First-principles data

orthorhombic Sb₂Se₃
functional: LAK
mean atomic volume: 32 Å3/atom
experiment: volume 26.92 Å³/atom (diffraction)

RuGa2 [Fddd]
functional: RPBE
mean atomic volume: 15 Å3/atom

SnBa₂CsS₄Cl [P2₁/c]
functional: HSE06+D3
mean atomic volume: 30 Å3/atom
experiment: volume 30.44 Å³/atom (153 K, diffraction)

AlSc₂ [P6₃/mmc]
functional: revTPSS
mean atomic volume: 21 Å3/atom